Simulation summary

| Formula | Space group | Functional | Volume per atom [Å³/atom] | observed |
|---|---|---|---|---|
| monoclinic manganese telluride (MnTe) | P2₁/m | r2SCAN+rVV10 | 28 | MnTe (P63/mmc): volume 25.08 Å³/atom (diffraction) |
| orthorhombic Sr₃P₃O₁₀Cl | Pnma | r²SCAN | 15 | volume 14.64 Å³/atom (diffraction) |
| tetragonal Nb₂Pt₉Zn intermetallic | P4/mmm | r²SCAN | 15 | - |
| orthorhombic iron palladium antimonide (Fe₂Pd₆Sb) | Fmmm | r²SCAN | 15 | - |
| Rb2SnI2Br4 | I4/m | r2SCAN+rVV10 | 36 | - |
| C7H7NO3S | P-1 | r2SCAN+rVV10 | 10 | volume 10.10 Å³/atom (120 K, diffraction) |
| RbMgFe2Br8 | P1 | r2SCAN+U+rVV10 | 30 | - |
| tetragonal europium osmium silicide (EuOsSi) | P4/nmm | r²SCAN | 21 | - |
| La2RhZn16 | R3m | r²SCAN | 16 | - |
| Mg3CrAu12 | P4/mmm | r²SCAN | 17 | - |
| monoclinic BaNb(PO₄)₂ | C2/m | r²SCAN | 15 | - |
| monoclinic thallium chromium tin oxide (TlCr₂SnO₈) | C2/m | r2SCAN+U | 16 | - |
| orthorhombic YNi₆Zn₆ intermetallic | Immm | r²SCAN | 13 | - |
| orthorhombic Cr₂Ni₆Ir intermetallic | Fmmm | r²SCAN | 11 | - |
| Sr2IrAgAl4 | Amm2 | r²SCAN | 23 | - |
| rhombohedral chromium titanium nitride (CrTiN₂) | R3̄m | r²SCAN | 9 | - |
| LaBrClF | R3m | r2SCAN+rVV10 | 25 | - |
| tetragonal calcium lanthanum aluminum nitride (Ca₂LaAlN) | P4/mmm | r²SCAN | 24 | - |
| tetragonal HfZrNbPd intermetallic | P4mm | r²SCAN | 19 | - |
| monoclinic C₅H₇ClNO₄PZn | P2₁/c | r2SCAN+rVV10 | 11 | volume 11.25 Å³/atom (298 K, diffraction) |
| monoclinic nickel ruthenium antimonide (NiRu₃Sb₈) | P2/m | r²SCAN | 21 | - |
| trigonal gold gallium antimonide (Au₄Ga₃Sb₃) | P3m1 | r²SCAN | 22 | - |
| La2FeAuC | P4/mmm | r²SCAN | 22 | - |
| monoclinic magnesium vanadium tungsten oxide (Mg₂VWO₆) | P2₁/c | r2SCAN+U | 10 | - |
| rhombohedral CaLaCo₄ intermetallic | R3m | r²SCAN | 16 | - |
| K3Fe2Br8 | P-1 | r2SCAN+U+rVV10 | 33 | - |
| orthorhombic Zr₆Ru₅Cu intermetallic | Immm | r²SCAN | 17 | - |
| tetragonal LaCo₂B₂C | I4/mmm | r²SCAN | 12 | - |
| orthorhombic sodium thallium bromide (NaTlBr₄) | Cmcm | r2SCAN+rVV10 | 33 | - |
| BiCuMgS3 | P21/m | r²SCAN | 20 | - |
| orthorhombic ZrNbCo intermetallic | Fmmm | r²SCAN | 17 | - |
| trigonal rubidium copper manganese chloride (RbCuMn₂Cl₈) | P3̄ | r2SCAN+U+rVV10 | 24 | - |